DFT results

NaLiTaNbO6 [R3] (-0.8% biaxial strain in the (0001) plane) was studied in PET-OMAD-S+D3(BJ) (machine-learned potential), where its energy relative to the unstrained cell equals 0.994 meV/atom and its mean in-plane stress, positive in tension equals -1.830 GPa.

Within r2SCAN, PbSnF₄ [C222₁] is found to have a longest distance from Sn to its first shell of neighbours of 2.281 Å.

Within PET-OMat-S (machine-learned potential), WVC₂ [Pmm2] ([001]–[100] shear strain: +2.4%) is found to have an energy relative to the unstrained cell of 3.144 meV/atom and a shear stress of 4.173 GPa.

Within PBEsol, ScTaO₄ [P4̄m2] (under an applied pressure of 9 GPa) is found to have a volume of 10.0 Å³ per atom.

Within r2SCAN+D3(BJ), Cd₂TeSe [Cm] is found to have a hole mass (harmonic mean over directions) of 0.253 m_e.

Within rev-vdW-DF2, MnSbS₃ [C2/m] is found to have a calculated smallest direct gap of 0.572 eV.

Mo₂ZrVSe₈ [P3̄m1] was studied in HSEsol, where its largest spin moment on one atom equals 1.370 μB.

CdMnSe₂ [R3m] was studied in PBEsol (remark: not the ground state), where its bulk modulus equals 55 GPa.

tetragonal perovskite BaTiO₃ (biaxially strained by -1% in the (001) plane) was studied in PBEsol, where its strain normal to the (001) plane equals 1.461 %.

Within r2SCAN, HfWO₄ [Pc] ([001]–[010] shear strain: +6.75%) (remark: doubtful: the average over energy may be far from the value at the Fermi level itself, and can even change the other way) is found to have a density of states within about 0.4 eV of the Fermi level of 0.318 states/eV per atom.

Within PBE, Ag₃In₃N₂Bi₂ [P4mm] is found to have a density of states within about 0.2 eV of the Fermi level of 0.428 states/eV per atom.

Measurements on unstrained GeSe (Pnma) find a smallest direct gap of 1.15 eV (single crystal, room-temperature absorption). Within WC, alpha-GeSe (biaxially strained by -2.4% in the (100) plane) (remark: doubtful: the gap is so narrow that the bands may be crossed or inverted) is found to have a calculated smallest direct gap of 0.467 eV.

As measured, unstrained CoSi2 (cubic, Fm-3m) has a density of 4.95 g/cm³. Within LDA, CaF2-type CoSi₂ (under uniaxial strain of -1.5% in the [110] direction) is found to have a density of 5.235 g/cm³, a mean distance to the nearest neighbour of 2.277 Å, a shortest distance from Co to its first shell of neighbours of 2.277 Å, a longest distance from Co to its first shell of neighbours of 2.285 Å and a mean transverse strain of 0.537 %.

Within rev-vdW-DF2, PtSnV2Se8 [P3m1] (-2% biaxial strain in the (0001) plane) is found to have a lattice constant a of 3.574 Å, a lattice constant c of 23.51 Å, a density of 6.688 g/cm³, a mean distance to the nearest neighbour of 2.558 Å, a shortest distance from Se to its first shell of neighbours of 2.495 Å and a longest distance from Se to its first shell of neighbours of 2.674 Å.

Within bond-order (force field), Cd₅SeTe₄ [R3m] (biaxially strained by -2.4% in the (0001) plane) is found to have an energy relative to the unstrained cell of 8.617 meV/atom and a mean in-plane stress, positive in tension of -1.727 GPa.

Within PBE, Cu₂ZnSnO₄ [I4̄] (remark: without LO-TO splitting) is found to have a top optical phonon of 493 cm⁻¹.

In the lab, CaC2 (P-1) shows a volume of 16.32 Å³/atom (diffraction). Within PBEsol, CaC₂ [R3̄m] is found to have a volume of 16.5 Å³ per atom.

Be [P4₂/mnm] was studied in PET-OMAD-S (machine-learned potential), where its energy relative to the hcp structure equals 48.23 meV/atom.

Within WC, NaLiS₂ [P6₃/mmc] (biaxially strained by +1.5% in the (0001) plane) is found to have a volume of 19.9 Å³ per atom.

Within PBE+D3(BJ), InGa₂AlSe₄ [P3m1] (biaxially strained by -1% in the (0001) plane) is found to have a volume of 25.3 Å³ per atom.

Within HSE06@PBE, ZrSi3O8 [P-4m2] is found to have a calculated band gap of 6.39 eV.

Experiment gives unstrained Ir (Fm-3m) a volume of 14.15 Å³/atom (diffraction). Within LAK, fcc Ir [Fm-3m] (-0.75% biaxial strain in the (111) plane) is found to have a volume of 14.5 Å³ per atom.

Within LDA, a nanosheet of Bi₂Te₂Se is found to have a hole mass (harmonic mean over directions) of 0.296 m_e.

W₂MoO₉ [Cmmm] (biaxially strained by -0.75% in the (001) plane) was studied in r2SCAN, where its longest distance from O to its first shell of neighbours equals 1.904 Å and its strain normal to the (001) plane equals 0.094 %.